DFT results

ordered Hg₀.₆Zn₀.₄Te in R3m
functional: PET-MAD-S 1.6 (machine-learned potential)
K0: 42 GPa

LiTmNiSn in F-43m
functional: MS0
cell volume per atom: 17 Å³/atom

Y₂Zn₂In in P4/mbm
functional: hybrid DFT (HSE06)
calculated bandgap: 0.0 eV

Ga2AlB2P5 in R3m, R3m order with 29% unlike pairs
functional: PET-OMAD-S (machine-learned potential)
formation energy per atom: -0.2 eV per atom

C₄F₆ in R3̄m, (0001)-plane biaxial strain: +1%
functional: rVV10
min. optical phonon freq. at Γ (imag. as negative): -44.23 cm^-1

Cs₂NaRuC₆N₆ in Fm3̄m
functional: SCAN+rVV10
electronic density of states near the Fermi level (within about 0.4 eV): 0.270 states/eV per atom
spin polarization near EF: -87.61 %
maximum local spin moment: 0.695 μB

Pb3Hg5S7Se in P3m1
functional: hybrid DFT (HSE06)
calculated minimum direct energy gap: 0.642 eV

MnTe in F-43m
functional: MACE-MPA-0 (machine-learned potential)
remark: not the ground state
K0: 37 GPa
expt.: MnTe (F-43m): bulk modulus = 37 GPa (film, from Brillouin-scattering elastic constants)